DFT results

Formula	Symmetry	Case	experiment	Functional	Result
cuprite (Cu2O)	-	[110]–[001] shear strain: +6.75%	unstrained Cu2O (Pn-3m): hole mass = 0.58 m_e (cyclotron resonance); unstrained Cu2O (cuprite, Pn-3m): band gap = 2.17 eV	hybrid DFT (HSE06)	computed direct gap E_g,dir 1.885 eV; hole effective mass (harmonic mean over directions) 0.522 m_e; energy relative to the unstrained structure 2.467 meV atom⁻¹; shear stress 0.927 GPa
As2STe2	P2/m	-	-	HSE06+D3(BJ)	computed direct gap E_g,dir 0.575 eV
zinc-blende MgSe	-	(001)-plane biaxial strain: +3%, cell clamped out of plane	unstrained MgSe (zinc blende, F-43m): band gap = 4.05 eV (300 K)	DSH	computed direct gap E_g,dir 4.178 eV; median optical excitation energy 7.895 eV
wurtzite-stannite Cu2ZnSiSe4	-	biaxially strained by +1% in the (010) plane	unstrained Cu2ZnSiSe4 (wurtz-stannite, Pmn21): smallest direct gap = 2.35 eV (300 K)	r2SCANh	computed direct gap E_g,dir 1.536 eV
hexagonal La2O2S	P-3m1	biaxially strained by +3% in the (0001) plane	-	B3PW91	computed direct gap E_g,dir 5.078 eV
Na4LiI5	R-3m	-	-	hybrid DFT (HSE06)	computed direct gap E_g,dir 4.700 eV
C22H12S2	P21	-	-	M06-SX	computed direct gap E_g,dir 2.358 eV
Hg2Mg5S4Se3	R3m	+4.5% biaxial strain in the (11-20) plane, other dimensions held	-	hybrid DFT (HSE06)	computed direct gap E_g,dir 0.977 eV; energy relative to the unstrained structure 35.64 meV atom⁻¹; average in-plane stress (tensile positive) 4.677 GPa